Simulation summary

Compound; Symmetry; Case; Method; Remark; Result; measured
PbSrGe2O6; Fm-3m; -0.75% uniaxial strain along [111]; hybrid DFT (HSE06); -; volume 11.1 Å³/atom; -
Ca4GeTe2S3; C2; -; hybrid DFT (HSE06); -; computed band gap 2.53 eV; -
Mg4Pd3In; P4/mmm; +2.4% uniaxial strain along [001], other dimensions held; HLE17; -; density of states within about 0.2 eV of the Fermi level 0.308 states/eV per atom; -
BiGa2Ir4Nb4Sb; I-4; +2.25% shear strain between [110] and [001]; hybrid DFT (HSE06); -; "mean distance to the nearest neighbour 2.583 Å; shortest distance from Nb to its first shell of neighbours 2.534 Å; longest distance from Nb to its first shell of neighbours 3.129 Å"; -
Cr3Si-type PtMo3; -; at 20 GPa; hybrid DFT (HSE06); -; volume 14.4 Å³/atom; PtMo3 (Pm-3n) at ambient pressure: volume = 15.50 Å³/atom (diffraction)
C9H11ClN2O; P-1; at 1 GPa; rVV10; doubtful; mean electron mass 4.91 m_e; -
Ru2TiNiAl4; P4mm; -; DFT (r2SCAN); -; volume 13.7 Å³/atom; -
ZnHgPb2Se4; Pmmm; -; hybrid DFT (HSE06); -; computed band gap 0.00 eV; -
CdCu2SiSe4; Pmn21; -; vdW-DF; -; mean electron mass 0.10 m_e; -
NbC; P63/mmc; -; MEAM (force field); -; elastic Debye temperature 655.0 K; NbC (NaCl type, Fm-3m): Debye temperature = 761 K (calorimetric)
Au5Ta; P4/mmm; +1.5% uniaxial strain along [100], other dimensions held; DFT (LDA); -; "density of states within about 0.2 eV of the Fermi level 0.466 states/eV per atom; energy relative to the unstrained cell 3.586 meV/atom; uniaxial stress, positive in tension 4.261 GPa"; -
NbLaB4; P6/mmm; -; DFT-PBEsol; -; energy of formation -0.66 eV/atom; -